Computed values

tetragonal LaAlO3 (LAO) [I4/mcm]
functional: PBE
formation energy: -3.28 eV/atom
experiment: LaAlO3 (R-3c): formation enthalpy -3.7185 eV/atom (298 K)

trigonal HfTe2 (hafnium ditelluride) [P-3m1]
functional: PBE+D3(BJ)
formation energy: -0.82 eV/atom

orthorhombic PdGe (palladium monogermanide) [Pmma]
functional: PBEsol
formation energy: -0.14 eV/atom

cubic VIrSi [F-43m]
functional: r²SCAN
formation energy: -0.75 eV/atom

hexagonal Ca3Ag3PBi2 [P-6]
functional: r2SCAN+D3(BJ)
formation energy: -0.73 eV/atom

NaGaTe2 [I4/mcm]
functional: PBEsol
formation energy: -0.57 eV/atom

orthorhombic AlB5P6 [Amm2]
functional: PBE+D2
remark: doubtful: it includes the strain energy of another functional's geometry
formation energy: 0.16 eV/atom

orthorhombic ordered Nb0.5Ta0.5Si [Pmmm]
functional: LAK
formation energy: -0.22 eV/atom

monoclinic TiSiP2O [Cc]
functional: r²SCAN
remark: doubtful: it includes the strain energy of another functional's geometry
formation energy: -1.05 eV/atom

rhombohedral ordered In0.5Al0.5N [R-3m]
functional: PBEsol
formation energy: -0.64 eV/atom

hexagonal GeSi5 [P-6m2]
functional: PBEsol
formation energy: 0.02 eV/atom

orthorhombic TiVO4 [Cmmm]
functional: r²SCAN
remark: doubtful: it includes the strain energy of another functional's geometry
formation energy: -2.93 eV/atom

SiC [P63/mmc]
functional: PBEsol
formation energy: 0.44 eV/atom
experiment: SiC (cubic, beta, F-43m): formation enthalpy -65.3 kJ/mol, or -0.338 eV/atom (298.15 K)

SrSbO3 [Pm-3m]
functional: PBE
formation energy: -1.90 eV/atom

Sm2Fe5Ni12 [R-3m]
functional: PBE
formation energy: -0.18 eV/atom

trigonal MgCd2CuS4 [P3m1]
functional: r²SCAN
formation energy: -0.81 eV/atom

D023 HfAl3 [I4/mmm]
functional: PBE
remark: doubtful: it includes the strain energy of another functional's geometry
formation energy: -0.40 eV/atom
experiment: formation enthalpy -148 kJ/mol (give or take 0.021, at 300 K, by direct drop calorimetry)

orthorhombic Cs2PbO3 [Cmcm]
functional: MACE-MPA-0 (machine-learned potential)
formation energy: -1.34 eV/atom

wurtzite SiGe [P63mc]
functional: PBEsol
formation energy: 0.04 eV/atom

orthorhombic YHfCo11 [Imm2]
functional: PET-OMat-S (machine-learned potential)
formation energy: -0.12 eV/atom

cubic Ni2AgSn [Fm-3m]
functional: PET-OMat-S (machine-learned potential)
formation energy: -0.05 eV/atom

orthorhombic ZnPbPAs [I212121]
functional: PBE
formation energy: -0.02 eV/atom

L12 Fe3Pt [Pm-3m]
functional: revPBE
formation energy: -0.09 eV/atom

orthorhombic TiNiGe [Pnma]
functional: PBE
formation energy: -0.68 eV/atom